First-principles data

According to rigid-ion Morse (force field), SnSiO4 (Cmmm) (-1% uniaxial strain along [100]) has an energy difference ΔE with respect to the unstrained lattice of 1.021 meV atom⁻¹ and a uniaxial tensile stress (negative in compression) of -3.258 GPa. According to r²SCAN, Mn2Rh2SbBi3 (Pm) has a mean density of states in a window of roughly ±0.4 eV centred on E$_F$ of 0.409 states/eV per atom and a maximum spin magnetic moment on a single atom of 4.062 μB. According to r²SCAN, Cu1 Mn2 O8 Ta2 (P$\bar{1}$, triclinic) has a total magnetic moment per atom of 0.00 μB per atom. According to PBE+U, Cu2 F7 Mn1 Tl1 (C2/c, monoclinic) has an E$_{form}$ of -2.20 eV/atom. At the GFN1-xTB (tight binding) level, InGa3As4 (P-43m) shows a volume of 24.3 A^3/atom. According to GGA-PBE, Ba2 Nb1 O6 Sc1 (P4/mmm, tetragonal) (+4.5% biaxial strain in the (001) plane) (remark: doubtful) has an average electron effective mass of 0.50 mₑ. At the GGA-PBEsol level, Cu1 Ta1 Zr1 (I4mm, tetragonal) shows a volume of 16.9 A^3/atom. According to mBJ, ilmenite-type manganese metagermanate (R$\bar{3}$, rhombohedral) has a maximum spin magnetic moment on a single atom of 4.525 μB. In the lab, it shows an ordered moment of 4.6 μB (for Mn, 4.2 K, time-of-flight neutron powder diffraction). At the HSE06@PBE level, Hf1 O6 Sn1 Sr2 (C2/m, monoclinic) shows a calculated band gap of 5.91 eV. According to r2SCAN0, MnSeO4 (Cmcm) (spins alternating (001) planes) has a calculated band gap of 3.83 eV. According to GFN1-xTB (tight binding), Ge5 Sn1 (P$\bar{6}$2m, hexagonal) (remark: without LO-TO splitting) has an ω$_{max}$(Γ) of 238 cm-1. At the HSEsol level, K2Li2AsBr (R3m) (at 2 GPa) shows a calculated minimum vertical band gap of 0.895 eV.